ordered InSe₀.₅S₀.₅ in R3m, No. 160, uniaxially strained by +1.5% along [0001]
functional: LDA
V/N: 26.4 Å³/atom

fcc metallic silver, P = 9 GPa
functional: SCC-DFTB (tight binding)
V/N: 17.9 Å³/atom
experiment: Ag (Fm-3m) at ambient pressure: volume 17.05 Å³/atom (293 K, diffraction)

Ta2NbCrN4 in P3m1, -0.75% biaxial strain in the (11-20) plane
functional: SevenNet-0 (machine-learned potential)
remark: doubtful: it relaxed to a cell whose proportions differ from the given one's by over 8%
V/N: 11.9 Å³/atom

α-quartz silicon(IV) oxide in P3₂21, No. 154
functional: PBEsol
V/N: 12.8 Å³/atom
experiment: volume 12.54 Å³/atom (diffraction)

Ga₅AlN₆ in P31m, No. 157, +1.5% (0001) biaxial strain
functional: LDA
V/N: 11.5 Å³/atom

Al3InN4 in Pm-3m
functional: PBE
V/N: 9.9 Å³/atom

ordered WSe₀.₅Te₁.₅ in P-3m1, No. 164, P-3m1 configuration, 20% heteroatomic pairs
functional: PBE+D3(BJ)
V/N: 23.1 Å³/atom

tantalum(V) oxide in Pbam, No. 55
functional: SevenNet-l3i5 (machine-learned potential)
V/N: 18.1 Å³/atom
experiment: Ta2O5 (Pmmm): volume 12.73 Å³/atom (diffraction)